Calculated properties

| Formula | Space group | Case | Functional | Remark | Result | measured |
|---|---|---|---|---|---|---|
| wurtzite ZnO | P63mc | - | PBE+D3(BJ) | - | hole mass (harmonic mean over directions) 0.427 m_e | hole mass 0.59 m_e (wurtzite, single value) |
| gallium(II) sulfide (GaS) | - | 2D sheet | GGA-PBEsol | - | height between the outermost atoms 4.615 Å; lattice constant a 3.561 Å | - |
| silver sulfide iodide (Ag$_3$SI) | R32, rhombohedral | - | HSE06@PBE | - | computed band gap 1.24 eV | Ag3SI (β, Pm-3m): optical gap 1.11 eV (298 K, annealed, photoacoustic spectroscopy) |
| TiHfCO | R3m | on the lattice of TiHfCN | LDA | - | density of states within about 0.2 eV of the Fermi level 0.343 states/eV per atom; mean Fermi velocity 5.613 10⁵ m/s | - |
| NiAg$_2$Al$_3$ | P4/mmm, tetragonal | - | revTPSS | - | density of states within about 0.2 eV of the Fermi level 0.279 states/eV per atom | - |
| scandium aluminate (ScAlO$_3$) | R3c, rhombohedral | - | SevenNet-l3i5+D3(BJ) (machine-learned potential) | without LO-TO splitting | highest zone-center phonon 703 cm⁻¹ | - |
| AuPd$_3$In$_4$ | P3m1, trigonal | - | LDA | doubtful: it includes the strain energy of another functional's geometry | formation energy -0.20 eV per atom | - |
| antimony sulfide iodide (SbSI) | Pnma, orthorhombic | +1.5% shear, axes [010] and [100] | LDA | doubtful: differences from other cells or methods may come from unequal k-meshes, smearings or other settings | electron effective mass 0.29 electron masses | - |
| Sr2RuBiO6 | Fm-3m | - | RPBE | not the ground state; doubtful: it includes the strain energy of another functional's geometry | formation energy -1.65 eV per atom | - |
| YScAlN$_3$ | Imm2, orthorhombic | - | PW91 | - | hole mass (harmonic mean over directions) 0.391 m_e | - |
| Hf$_7$V | P$\bar{6}$m2, hexagonal | biaxially strained by +2% in the (0001) plane, cell otherwise fixed | PET-OMAD-S (machine-learned potential) | - | energy relative to the unstrained cell 10.51 meV/atom; mean in-plane stress, positive in tension 4.079 GPa | - |
| titanium orthosilicate (TiSiO$_4$) | P2, monoclinic | biaxially strained by +3% in the (100) plane, cell otherwise fixed | MACE-MPA-0 (machine-learned potential) | - | energy relative to the unstrained cell 4.748 meV/atom; mean in-plane stress, positive in tension 1.646 GPa | - |
| GeBi$_2$Te$_4$ | - | 2D sheet | LDA | doubtful | electron affinity 4.95 eV | - |
| Sc$_2$InHf$_2$N$_5$ | R$\bar{3}$m, rhombohedral | uniaxial [11$\bar{2}$0] strain of +2% | LAK | - | volume 13.5 Å³ per atom | - |
| tungsten dioxide (WO$_2$) | - | 2D sheet | r2SCAN+SOC | - | mean in-plane Young's modulus of the sheet 251.0 N/m | - |
| Mg6HgTe7 | R3m | - | LDA | - | hole mass (harmonic mean over directions) 0.259 m_e | - |
| α-bismuth triselenide | - | biaxially strained by +0.8% in the (0001) plane | PBE+D3(BJ) | - | lowest optical phonon at the zone centre (negative if imaginary) 43.69 cm⁻¹ | - |
| Tb$_6$Gd$_2$Ir$_5$C$_{12}$ | C2/m, monoclinic | - | PBE+U | - | lattice constant a 28.18 Å; lattice constant b 3.636 Å; lattice constant c 7.479 Å; β of the conventional cell 93.30 ° | - |
| AgCu$_3$O$_2$ | R$\bar{3}$m, rhombohedral | - | GW (G₀W₀@LDA) | - | computed band gap 1.38 eV | - |
| Pb$_3$Si$_4$C$_5$Ge$_2$ | Cm, monoclinic | - | MACE-MPA-0 (machine-learned potential) | without LO-TO splitting | highest zone-center phonon 737 cm⁻¹ | - |
| Au$_3$In | Pm$\bar{3}$m, cubic | - | PBEsol+SOC | - | density of states within about 0.2 eV of the Fermi level 0.321 states/eV per atom | - |
| Cd$_2$SSe | P3m1, trigonal | biaxially strained by -1.5% in the (11$\bar{2}$0) plane | Stillinger-Weber (force field) | - | lowest optical phonon at the zone centre (negative if imaginary) 85.26 cm⁻¹ | - |
| NbTi$_2$W$_3$N$_6$ | P3m1, trigonal | at 2.5 gigapascals | r²SCAN | - | change in volume -0.718 % | - |
| HfZr2TiSi8 | Cm | - | r2SCAN+rVV10 | doubtful: it includes the strain energy of another functional's geometry | formation energy -0.62 eV per atom | - |
| TiTa$_2$NbC$_4$ | C2/m, monoclinic | uniaxial [100] strain of +1% | PET-MAD-S 1.6 (machine-learned potential) | - | volume 11.0 Å³ per atom | - |
| Li2YBiS4 | C2/m | - | vdW-DF | - | formation energy -1.50 eV per atom | - |
| cobalt aluminide (CoAl) | Pm$\bar{3}$m, cubic | at the lattice parameters of RhAl | r²SCAN | - | computed band gap 0.00 eV | unstrained CoAl (Pm-3m): band gap 0 eV (metallic, no gap) |
| Nb$_2$CN | Imm2, orthorhombic | - | GGA-PBE | - | density of states within about 0.2 eV of the Fermi level 0.522 states/eV per atom; mean Fermi velocity 3.344 10⁵ m/s | - |
| Ni$_8$GeSi$_7$ | Pm, monoclinic | biaxially strained by +1% in the (100) plane | GGA-PBEsol | - | volume 12.1 Å³ per atom | - |
| antiferrodistortive strontium titanium oxide | - | biaxially strained by -3% in the (001) plane | AM05+U | - | electron effective mass 0.74 electron masses | unstrained SrTiO3 (I4/mcm): electron mass 1.5 m_e (single crystal, quantum oscillations) |
| γ-TiFeH$_2$ | Cmmm, orthorhombic | biaxially strained by -2.4% in the (001) plane | GGA-PBE | - | computed band gap 0.00 eV | - |
| WMoS$_4$ | - | 2D sheet, strained +2% along both in-plane axes | GGA-PBEsol | - | lowest optical phonon at the zone centre (negative if imaginary) 138.5 cm⁻¹ | - |